Calculated properties

- Ti4Nb4Ir in I4/mmm, (100) surface, 9.6 Å film: r²SCAN vacuum work function 3.49 eV
- FeRh₅Ga₄ intermetallic in No. 123: r2SCAN+rVV10 E_f -0.65 eV per atom
- FeCo₂Ni₂ intermetallic in No. 166: GGA-PBEsol E_f 0.00 eV per atom
- barium vanadium fluoride (BaVF₆) in No. 166: r2SCAN+rVV10 (remark: doubtful: it includes the strain energy of another functional's geometry) E_f -3.67 eV per atom
- wolframite-type NiWO₄, (110) surface plane, t_film = 3.5 Å: r²SCAN (remark: not the ground state) total magnetic moment per atom 0.33 Bohr magnetons per atom
- scandium copper gallium oxide (ScCu₄Ga₃O₈) in No. 10, Al_Ga center (site 3 of 3), 1 in every 6 substituted: PET-OMat-S (machine-learned potential) energy of substitution -2.78 eV
- NbSiC₂ in No. 31, Vac_Nb⁰ center, pure-element reservoirs, 32-atom supercell: HSE06 (remark: doubtful: it includes the strain energy of another functional's geometry) E_f 2.63 eV
- HfZrSn intermetallic in No. 62, Vac_Sn⁰ center, pure-element reservoirs, 24-atom supercell: MACE-MPA-0 (machine-learned potential) E_f 3.07 eV
- Mg₅Ta₄ intermetallic in No. 139: r²SCAN C33 141.8 GPa, C44 82.51 GPa, ν_VRH 0.233, vL (polycrystal) 4.415 km/s, polycrystalline shear wave velocity 2.606 km/s, ΘD (elastic) 318.2 K
- NbMn₄In intermetallic in No. 216: PBEsol+DMFT largest long-lived d-shell local moment in the paramagnetic state 0.947 μB, largest unscreened (instantaneous) d-shell local moment 2.215 μB
- 1T-NbS₂: MVS D(E) averaged from about 0.4 eV below to about 0.4 eV above EF 0.523 states/eV per atom
- magnesium titanium hydride (Mg₇TiH₁₆) in No. 225, Ti_Mg⁰ center (site 2 of 2), pure-element reservoirs, 24-atom supercell: LDA (remark: doubtful: it includes the strain energy of another functional's geometry) E_f -3.48 eV
- CrSeI in Pmmn, sheet, 1 layer: HSEsol IP 6.11 eV
- strontium ruthenium iron germanide (SrRuFeGe₂) in No. 119, (100) surface plane, t_film = 6.1 Å: HSE06 computed E_gap 0.00 eV
- Rb₂VCl₃F in No. 71: r2SCAN+D3(BJ)-ATM (remark: not the ground state) E_f -2.33 eV per atom
- lanthanum iron silicide (LaFeSi₂) in No. 63, (001) surface plane, t_film = 6.0 Å: HSE12s total magnetic moment per atom 0.61 Bohr magnetons per atom
- 1T-TiS₂, 2D sheet, 2-layer slab: rev-vdW-DF2 computed E_gap 0.00 eV [measured: TiS2 (P-3m1): band gap 1.0 eV (film, 1 layer, ARPES)]
- ThSe₂Cl₂ in No. 12, 2D sheet, 2-layer slab: HSE06+D3(BJ) computed minimum direct energy gap 2.479 eV, reciprocal of the direction-averaged inverse hole effective mass 4.521 m₀
- lead cadmium sulfide (PbCd₃S₄) in No. 6, As_S center (next to 3 Cd), 1 in every 16 substituted: r²SCAN a-axis lattice constant 6.989 Å, unit-cell parameter b 4.280 Å, unit-cell edge length c 7.338 Å, average distance from the impurity site to the 3 nearest atoms 2.619 Å, ΔV/V (per-atom volumes) 0.912 %
- TaMoS3Se in R3m, Te substituting for Se, 1 in 4: OFR2 (remark: doubtful: it includes the strain energy of another functional's geometry) energy of substitution 0.72 eV
- scandium aluminum oxide (ScAlO₃) in No. 221: GGA-PBEsol volume 9.4 Å3/atom [measured: ScAlO3 (Pnma): volume 9.30 Å³/atom (diffraction)]
- Lu₂Si₂O₇ in No. 11, Vac_O⁰ center (site 5 of 5), pure-element reservoirs, 44-atom supercell: SevenNet-0 (machine-learned potential) E_f 6.32 eV
- SrPtAl₂ intermetallic in No. 166, (101̄0) surface plane, t_film = 9.9 Å: HSE06 D(E) averaged from about 0.2 eV below to about 0.2 eV above EF 0.429 states/eV per atom
- potassium silver cobalt hydride (K₂AgCoH₆) in No. 164, Vac_H⁰ center, 30-atom host supercell: DD-RSH-CAM computed largest energy gap near the Fermi level 3.802 eV, computed occupied-unoccupied gap 3.802 eV, net μ_spin per cell 1 μB, maximum local spin moment 0.882 μB
- LaGaAl intermetallic in No. 194: MS-PBEl D(E) averaged from about 0.4 eV below to about 0.4 eV above EF 0.599 states/eV per atom
- Co₂NiAl₄ intermetallic in No. 160, (112̄0) surface plane, t_film = 5.4 Å: AM05 (remark: doubtful: it includes the strain energy of another functional's geometry) surface energy per unit area 2.04 J/m^2
- Ba6Mg5Ag in Cmmm, (100) surface, 9.0 Å film: N12 D(E) averaged from about 0.2 eV below to about 0.2 eV above EF 1.180 states/eV per atom
- AcOCl in No. 129, (100) surface plane, t_film = 6.3 Å: optPBE-vdW CBM depth below vacuum 2.14 eV
- nickel boride (Ni₂B) in No. 225, Vac_B⁰ center, 24-atom simulation cell, B-rich chemical potentials: HSE06 (remark: doubtful: it includes the strain energy of another functional's geometry) E_f 2.37 eV
- tin selenide (SnSe) in No. 139, Br_Se center, 1 in every 18 substituted: GGA-PBEsol energy of substitution -0.21 eV
- gold niobium telluride (Au₃NbTe₄) in No. 215, Mg_Au center, 1 in every 12 substituted: mBEEF energy of substitution 0.18 eV
- lanthanum oxide (LaO₃) in No. 63: LDA (remark: doubtful: it includes the strain energy of another functional's geometry) E_f -2.48 eV per atom